First-principles data

Crystal	Symmetry	Case	Method	Result	lab value
InSeTh	P4/nmm	-	DFT-r2SCAN	crystal density 8.79 g/cc; energy relative to the most stable decomposition products 42 meV per atom; cohesive energy 4.87 eV/atom; DOS(EF) 0.51 per eV per atom	-
Al2Ge2Tb	P-3m1	-	PBEsol, harmonic	ω_max (PBEsol phonons) 315 cm⁻¹; most negative phonon frequency (PBEsol, 0 if no imaginary modes) 0 cm⁻¹; lowest Γ-point optical phonon frequency (PBEsol, negative if imaginary) 112 cm⁻¹; average Ge vibrational frequency (PBEsol) 165 cm⁻¹; 1D u_rms (Ge, 298 K, PBEsol) 0.087 Å; 1D u_rms (Ge, 0 K, PBEsol) 0.0419 Å	-
Be2Mn	Fd-3m	-	DFT-r2SCAN	net magnetic moment μ 0.00 μ_B/atom	-
Ba2Zn	I4/mmm	-	r²SCAN+rVV10	cell volume per atom 42.4 Å^3/atom	-
Ag2CCdO4	Pmn21	-	DFT-r2SCAN	clamped-ion permittivity ε∞ computed with the r2SCAN functional 5.54	-
PbICl	P4/nmm	-	rev-vdW-DF2	cell volume per atom 30.6 Å^3/atom	-
Ga2SnSiS6	P1	-	r²SCAN+rVV10	crystal density 3.45 g/cc; energy relative to the most stable decomposition products 17 meV per atom; cohesive energy 4.01 eV/atom	-
Ac2CuRbSe3Te	Cmcm	-	DFT-r2SCAN	computed E_gap 1.57 eV	-
HfN2SZr	P3m1	-	DFT-r2SCAN	electron DOS mass 0.75 m0; electron effective mass in the lightest direction 0.36 m0; electron effective mass in the heaviest direction 0.85 m0; splitting between the lowest and next conduction bands at the conduction band minimum 2.08 eV; DOS effective mass md* for holes 0.48 m0; hole effective mass in the lightest direction 0.38 m0	-
LiO7Si2Ta	P21	-	DFT-r2SCAN	net magnetic moment μ 0.00 μ_B/atom	-
Ag4GaKSe4	P-42m	-	DFT-HSE06	computed E_gap 1.83 eV	-
MoSb2Zr5	I4/mcm	-	DFT-PBEsol	computed E_gap 0.00 eV	-
scandium niobate	I41md	-	DFT-PBEsol	E_f -3.12 eV/atom	-
Rb2PdO2	I4/mmm	-	DFT-PBEsol	highest zone-centre vibrational wavenumber excluding the longitudinal-optical (LO) shift 710 cm⁻¹; position of the strongest IR band 710 cm⁻¹; fraction of the total IR intensity in the strongest line 62 %; IIR of the most intense line 599 km/mol per formula unit; total IR intensity per unit volume 8.32 km/mol per Å³	-
CsScO2	Pna21	temperature: 300	DFT-PBEsol	maximum directional κ_lat at T = 300 K from the phonon BTE with PBEsol force constants 1.27 W/m-K; average lattice thermal conductivity of the isotopically pure crystal at 300 K (BTE, PBEsol) 1.17 W/m-K; proportion of heat-carrying phonon scattering caused by 4-phonon interactions at 300 K (Peierls-Boltzmann equation, DFT-PBEsol) 22 %; MFP above which phonons contribute half of κL at 300 K from the Boltzmann transport equation with PBEsol 1.3 nm	-
OsPSb	P21/c	-	r²SCAN+rVV10	cell volume per atom 17.9 Å^3/atom	-
BaGeZn	P63/mmc	-	PBEsol, at 300 K with vibrations	mean atomic volume at T = 300 K from the PBEsol functional with lattice vibrations 27.02 Å^3/atom	volume = 27.68 Å³/atom (diffraction)
BiCaTe2	R-3m	-	DFT-r2SCAN	crystal density 6.19 g/cc; cohesive energy 3.01 eV/atom; DOS(EF) 0.708 per eV per atom	-
SSeZr	P3m1	-	DFT-r2SCAN	clamped-ion permittivity ε∞ computed with the r2SCAN functional 10.60	-
BeSiZr	P63/mmc	-	DFT-r2SCAN	E_f -0.78 eV/atom	-
dysprosium pyrogermanate	P21/c	-	DFT-r2SCAN	E_f -2.81 eV/atom	-
BaAl3Si	I4mm	-	DFT-r2SCAN	width of the spectral range with hyperbolic behavior 0.00 eV; CIE 1976 a,b chroma 3; lightness index L* 81; CIELAB a* 0.00; b* value -3; lowest of the three principal plasma energies 2.68 eV	-
Li3Ni2Si2	R-3m	-	DFT-r2SCAN	net magnetic moment μ 0.00 μ_B/atom	-
Fe2InPd5	P4/mmm	-	DFT-r2SCAN	net magnetic moment μ 0.96 μ_B/atom	-
Li2S4SnZn	Pc	-	DFT-HSE06	computed direct band gap 3.38 eV	band gap = 2.87 eV (powder, diffuse reflectance)
CsSn2I5	I4/mcm	-	r²SCAN+rVV10	net magnetic moment μ 0.00 μ_B/atom	-
NaH3F4	R32	-	r²SCAN, for one domain at 0 K	abs(d33) 0.0 pC/N	-
KN2Nb	I-42d	-	DD-RSH-CAM with spin-orbit coupling	computed E_gap 3.76 eV	-
zinc tellurite	P21/c	-	DFT-r2SCAN	highest zone-centre vibrational wavenumber excluding the longitudinal-optical (LO) shift 795 cm⁻¹; Raman shift of the strongest line from 700 to 1400 cm⁻¹ 784 cm⁻¹; absolute Raman efficiency of the dominant line in the 700–1400 cm⁻¹ window 524.5 10⁻⁹ per cm and steradian; total Raman scattering efficiency in the 700–1400 cm⁻¹ range (excluding LO modes) 555.1 10⁻⁹ per cm and steradian; integrated intensity of the strongest Raman peak between 700 and 1400 cm⁻¹ relative to the whole spectrum 28 %	-
Ba2F2KNbS4	P-1	-	r²SCAN+rVV10	shear modulus G 6 GPa; modulus of elasticity in tension 17 GPa	-
alpha-LiFeO2-type lithium indium oxide	-	-	DFT-r2SCAN	effective hole mass mh* along the direction of largest mass 44.148 m0; separation ΔE between the top valence band and the next lower band at the hole band edge 0.20 eV	-
H5K2N	Cm	-	optB86b-vdW	crystal density 1.32 g/cc; energy relative to the most stable decomposition products 31 meV per atom	-